Volume, by material and method

Ba3B6O11(OH)2 (Pc)
- calculated, r²SCAN: 11.56 Å³/atom
- expt.: 11.55 Å³/atom (298 K, diffraction)

CsGaSe3 (P21/c)
- calculated, SevenNet-0 (machine-learned potential): 35.41 Å³/atom
- calculated, r²SCAN: 33.64 Å³/atom
- calculated, PET-OMAD-S (machine-learned potential): 31.32 Å³/atom
- calculated, PBE: 35.83 Å³/atom
- calculated, PBEsol: 31.55 Å³/atom
- calculated, r2SCAN+rVV10: 31.7 Å³/atom
- expt.: 32.34 Å³/atom (diffraction)

La10Al5Br4 (I4/mcm)
- calculated, r2SCAN+rVV10: 29.51 Å³/atom
- expt.: 29.56 Å³/atom (293 K, diffraction)

strontium hexaferrite (SrFe12O19)
- calculated, LAK: 11 Å³/atom
- calculated, BLYP: 10.77 Å³/atom
- calculated, HSE06: 10.77 Å³/atom
- calculated, r²SCAN: 10.67 Å³/atom
- calculated, r2SCAN+rVV10: 10.58 Å³/atom
- calculated, B3LYP: 11.04 Å³/atom
- calculated, PBEsol: 9.2 Å³/atom
- calculated, PBE: 10.33 Å³/atom
- expt.: 10.81 Å³/atom (293 K, diffraction)
- expt.: 10.39 Å³/atom (diffraction)

KTP-type TlTiO(PO4)
- calculated, PBE: 14.42 Å³/atom
- calculated, LDA: 13.36 Å³/atom
- calculated, r²SCAN: 13.9 Å³/atom
- calculated, HSE06: 13.96 Å³/atom
- calculated, PBE0: 13.95 Å³/atom
- calculated, PBEsol: 13.84 Å³/atom
- calculated, B3LYP: 14.34 Å³/atom
- calculated, r2SCAN0: 13.67 Å³/atom
- expt.: 13.72 Å³/atom (293 K, diffraction)

rock-salt ScN (Fm-3m)
- calculated, r²SCAN: 11.39 Å³/atom
- calculated, PBE+rVV10L: 11.44 Å³/atom
- calculated, PBE0: 11.3 Å³/atom
- calculated, HISS: 11.25 Å³/atom
- calculated, PBE: 11.48 Å³/atom
- calculated, SCAN: 11.34 Å³/atom
- calculated, PBEsol: 11.14 Å³/atom
- calculated, HSE06: 11.31 Å³/atom
- expt.: 10.94 Å³/atom (diffraction)

NaB15 (Imma)
- calculated, LDA: 7.6 Å³/atom
- calculated, r2SCAN0: 7.81 Å³/atom
- calculated, PBEsol: 7.8 Å³/atom
- calculated, r²SCAN: 7.89 Å³/atom
- calculated, PBE0: 7.82 Å³/atom
- calculated, HSE06: 7.82 Å³/atom
- calculated, BEEF-vdW: 7.94 Å³/atom
- calculated, PBE: 7.91 Å³/atom
- expt.: 7.92 Å³/atom (diffraction)

C18H18N4O4 (P-1)
- calculated, r2SCAN+rVV10: 8.97 Å³/atom
- expt.: 9.46 Å³/atom (120 K, diffraction)
- expt.: 9.10 Å³/atom (150 K, diffraction)

RbAgSe4 (P212121)
- calculated, r2SCAN+rVV10: 28.22 Å³/atom
- expt.: 29.03 Å³/atom (diffraction)

MgRuSn4 (I4/mcm)
- calculated, PET-OMat-S (machine-learned potential): 22.28 Å³/atom
- calculated, SevenNet-l3i5 (machine-learned potential): 22.25 Å³/atom
- calculated, PBE: 22.22 Å³/atom
- calculated, r2SCAN+rVV10: 21.36 Å³/atom
- calculated, r²SCAN: 21.64 Å³/atom
- calculated, rev-vdW-DF2: 21.84 Å³/atom
- calculated, PBEsol: 21.27 Å³/atom
- expt.: 21.21 Å³/atom (diffraction)

C10H8N2O2 (Pc)
- calculated, r2SCAN+rVV10: 8.96 Å³/atom
- expt.: 9.66 Å³/atom (296 K, diffraction)

C12H14BiBr5N2 (P21/c)
- calculated, r2SCAN+rVV10: 13.83 Å³/atom
- expt.: 14.25 Å³/atom (293 K, diffraction)

La4Ga6O15 (Ima2)
- calculated, r2SCAN+rVV10: 13.43 Å³/atom
- calculated, PBEsol: 13.4 Å³/atom
- calculated, r2SCANh: 13.49 Å³/atom
- calculated, HSE06: 13.56 Å³/atom
- calculated, r²SCAN: 13.57 Å³/atom
- expt.: 13.54 Å³/atom (293 K, diffraction)

LaAg3(CN)6·3H2O (P63/mcm)
- calculated, r2SCAN+rVV10: 13.73 Å³/atom
- expt.: 14.81 Å³/atom (213 K, diffraction)

K3NdP2S8 (P21/c)
- calculated, r2SCAN+rVV10: 25.73 Å³/atom
- expt.: 26.24 Å³/atom (220 K, diffraction)

BaAg6O4 (Pnna)
- calculated, HSE06: 18.09 Å³/atom
- calculated, r²SCAN: 17.54 Å³/atom
- expt.: 17.40 Å³/atom (diffraction)